Calculated properties

1. AlNb2Mo3Co7 (R3m): SevenNet-l3i5 (machine-learned potential) V/N 12.9 Å³ per atom
2. ordered W0.5Mo0.5Si2 (C2/m): PET-OMAD-S (machine-learned potential) V/N 13.3 Å³ per atom
3. Ni2GeSi (P21/m): DFT (PBEsol) V/N 12.5 Å³ per atom
4. Pd2Ni5 (C2/m), FM spin arrangement: DFT (PBEsol) V/N 11.7 Å³ per atom
5. wurtzite InN: PBE+D3(BJ) V/N 15.8 Å³ per atom [lab value: volume 15.39 Å³/atom (diffraction)]
6. SrCaH4 (Pmn21): DFT (r2SCAN) V/N 13.3 Å³ per atom
7. KYSn2O6 (Amm2): DFT (LDA) V/N 12.7 Å³ per atom
8. NiAgIn2 (P2/m): DFT (LDA) V/N 18.8 Å³ per atom
9. Pb2ZrTaO6 (P4/mmm), at 12 GPa: DFT (r2SCAN) V/N 13.1 Å³ per atom
10. δ-HfN: SCAN V/N 11.4 Å³ per atom [lab value: volume 11.53 Å³/atom (diffraction)]
11. ordered Hf0.5Zr0.5N (P-6m2), (10-10) in-plane biaxial strain of +2.25%: DFT (PBEsol) V/N 11.9 Å³ per atom
12. B2 HfCo: DFT (r2SCAN) (remark: not the ground state) V/N 15.8 Å³ per atom [lab value: volume 15.84 Å³/atom (diffraction)]
13. Ta2MoCo9 (R-3m), +1.6% uniaxial strain along [0001]: PET-OMat-S (machine-learned potential) V/N 11.9 Å³ per atom
14. InB2As3 (P-6m2): PBE+D3(BJ) V/N 18.3 Å³ per atom
15. Fe4CoPd5 (P4/mmm): DFT (PBEsol) V/N 13.1 Å³ per atom
16. ordered Ge0.2Si0.8C (Cm), (100) in-plane biaxial strain of +4.5%: GFN1-xTB (tight binding) V/N 12.0 Å³ per atom
17. Ti4Ir7Ge6 (Im-3m): DFT (PBEsol) V/N 15.0 Å³ per atom
18. BaLaFeTiO6 (F-43m): DFT (PBEsol) (remark: doubtful) V/N 11.5 Å³ per atom
19. ZrO2 (P42/nmc), at 6 GPa: DFT (PBEsol) V/N 10.8 Å³ per atom [lab value: ZrO2 (P42/nmc) at ambient pressure: volume 11.16 Å³/atom (diffraction)]
20. gamma-TiAl: EAM (force field) V/N 16.7 Å³ per atom
21. rock-salt LuSe: DFT (PBE) V/N 22.4 Å³ per atom [lab value: volume 21.67 Å³/atom (diffraction)]
22. ordered Ge0.5Si0.5C (P-6m2), at 4 GPa: PBE+D2 V/N 13.3 Å³ per atom
23. CrMoN2 (P4/mmm): DFT (PBE) (remark: doubtful) V/N 9.6 Å³ per atom
24. Hf3Cu4Ge2 (P-62m), uniaxially strained by +3.6% along [11-20]: PET-OMat-S (machine-learned potential) V/N 15.9 Å³ per atom